How well do first-principles methods describe C6H8F5NS (P-1)?

Volume
- experiment: 10.81 Å³/atom (153 K, diffraction)
- calculated, r2SCAN+rVV10: 9.74 Å³/atom